{"formula": "RuCo3Ge2Si2", "sg": "#8", "case": "under biaxial strain of -2% in the (001) plane", "xc": "MACE-MPA-0 (machine-learned potential)", "average volume per atom [Å³/atom]": 13.0}
{"formula": "HfSnO4", "sg": "#11", "case": "under biaxial strain of -0.5% in the (010) plane", "xc": "GGA-PBEsol", "average volume per atom [Å³/atom]": 11.5}
{"formula": "HfGeO4", "sg": "#115", "xc": "GGA-PBE", "average volume per atom [Å³/atom]": 10.9, "expt.": "HfGeO4 (I41/a): volume = 10.34 Å³/atom (diffraction)"}
{"formula": "hexagonal NbB2", "case": "under biaxial strain of +1.2% in the (0001) plane", "xc": "GGA-PBEsol", "average volume per atom [Å³/atom]": 9.2}
{"formula": "InGaS2", "sg": "#123", "xc": "GGA-PBEsol", "average volume per atom [Å³/atom]": 19.7}
{"formula": "CSi3", "sg": "#156", "xc": "GGA-PBE", "average volume per atom [Å³/atom]": 14.9}
{"formula": "Ti2MoN3", "sg": "I4/mmm", "case": "at 12 GPa", "xc": "GGA-PBEsol", "average volume per atom [Å³/atom]": 9.2}
{"formula": "Ga3AlSb4", "sg": "R3m", "xc": "MACE-MPA-0 (machine-learned potential)", "average volume per atom [Å³/atom]": 29.8}
{"formula": "ScNi6O8", "sg": "#2", "xc": "PBE+U", "average volume per atom [Å³/atom]": 13.4}
{"formula": "SrZrO3", "sg": "#63", "xc": "GGA-PBEsol", "average volume per atom [Å³/atom]": 13.8, "expt.": "SrZrO3 (Pnma): volume = 13.79 Å³/atom (diffraction)"}
{"formula": "Ti3WIrCu5", "sg": "#38", "case": "at 8 GPa", "xc": "PET-MAD-S 1.6 (machine-learned potential)", "average volume per atom [Å³/atom]": 13.1}
{"formula": "A15 Mo3Ge", "sg": "Pm-3n", "xc": "GGA-PBEsol", "average volume per atom [Å³/atom]": 14.9}
{"formula": "CuInSi", "sg": "#107", "xc": "DFT-LDA", "average volume per atom [Å³/atom]": 16.4}
{"formula": "SiGe", "sg": "#164", "xc": "GFN1-xTB (tight binding)", "average volume per atom [Å³/atom]": 23.1}
{"formula": "GeSi3O8", "sg": "C2/m", "case": "-1% biaxial strain in the (010) plane", "xc": "rigid-ion Morse (force field)", "average volume per atom [Å³/atom]": 8.5}
{"formula": "MgZnSe2", "sg": "#186", "case": "at 2 GPa", "xc": "DFT-LDA", "average volume per atom [Å³/atom]": 22.8}